formula	space group	system	experiment	functional	volume per atom [Å3/atom]
Mo2WS6	Cm	ε_[010] = -1.5%, uniaxial	-	MACE-MPA-0+D3(BJ) (machine-learned potential)	17.5
Zr5HfCN5	P3m1	-1.5% uniaxial strain along [1-100]	-	PET-OMat-S (machine-learned potential)	12.1
Ag2ZnMnF7	Imma	-	-	PBE+U	14.2
SiC	P-6m2	-	SiC (R3m): volume 10.35 Å³/atom (diffraction)	r2SCAN+D3(BJ)	8.9
corundum-type Rh2O3	-	(0001)-plane biaxial strain: +0.8%	-	r2SCAN meta-GGA	10.6
Cd2Li4CS2	P4/mmm	pressure: 1.5 GPa	-	PET-OMAD-S (machine-learned potential)	14.7
cubic perovskite RbMgF3	Pm-3m	-	-	r2SCAN meta-GGA	13.4
VNbTi2N4	R3m	(10-10)-plane biaxial strain: +1.5%	-	DFT (PBEsol)	9.6
C15 Co2Nb	Fd-3m	-	volume 12.95 Å³/atom (diffraction)	DFT (PBE)	12.6
rhombohedral Bi2Se3	-	-	volume 28.38 Å³/atom (diffraction)	r2SCAN+rVV10	29.1
ZrHfN	Cmmm	-	-	DFT (PBE)	15.8
AgCuK4P2	C2/m	(100)-plane biaxial strain: +1%	-	DFT (PBEsol)	26.7
BiLiCs2Br6	P4/mmm	-	-	revPBE+D3(BJ)	36.4
Al3Cu2Ir	Cmmm	(001)-plane biaxial strain: +3.6%	-	DFT (PBEsol)	13.5
Fe5Pt	P-3m1	-	-	MACE-MPA-0 (machine-learned potential)	12.8
NbZr7N8	C2/m	-	-	DFT (PBEsol)	11.6
ZrTaCN	R3m	-	-	PET-MAD-S 1.6 (machine-learned potential)	11.8
FeSr2I6	Fm-3m	pressure: 6 GPa	-	DFT-LDA	27.9
rock-salt CsBr	Fm-3m	-	-	PBE+D3	52.2
LiBr2F	P4/mmm	-	-	DFT-LDA	20.1
In2Au3	P-3m1	ε_[11-20] = -0.5%, uniaxial	-	DFT (PBE)	22.0
Ti2Si3C5	R3m	ε_[1-100] = +1.6%, uniaxial	-	r2SCAN meta-GGA	11.5
AgTlVO4	Pnma	-	-	PBE+U	17.1
Zr2CN	R-3m	-	-	r2SCAN meta-GGA	12.6